rock-salt NaBr (space group Fm$\bar{3}$m, cubic) was studied in PBEsol+D3(BJ), where its volume equals 24.4 Å³/atom. Measurements on NaBr (Fm-3m) find a volume of 26.64 Å³/atom (diffraction). Ti$_{2}$AlN (space group P6$_{3}$/mmc, hexagonal) (ε$_{biax}$ = -3% in the (0001) plane) was studied in PET-MAD-S 1.6 (machine-learned potential), where its volume equals 12.6 Å³/atom. 4H-Ag (space group P6$_{3}$/mmc, hexagonal) was studied in SCC-DFTB (tight binding), where its volume equals 19.3 Å³/atom. Experimentally, Ag (P63/mmc) has a volume of 18.04 Å³/atom (diffraction). Within AM05, NiAgCu$_{2}$ (space group P4/mmm, tetragonal) is found to have a volume of 12.3 Å³/atom. Within LDA, PtS (space group P4$_{2}$/mmc, tetragonal) (-2.25% uniaxial deformation along [001]) is found to have a volume of 18.0 Å³/atom. When unstrained PtS (P42/mmc) is measured, the volume is 18.36 Å³/atom (diffraction). LiRhO$_{2}$ (space group R$\bar{3}$m, rhombohedral) was studied in MACE-MPA-0 (machine-learned potential), where its volume equals 12.4 Å³/atom. ordered Ga$_{0.5}$In$_{0.5}$P (space group P3m1, trigonal) was studied in PBEsol, where its volume equals 22.7 Å³/atom. Within PBEsol, B2 MgAg (space group Pm-3m) is found to have a volume of 17.7 Å³/atom. Experimentally, it has a volume of 16.85 Å³/atom (diffraction).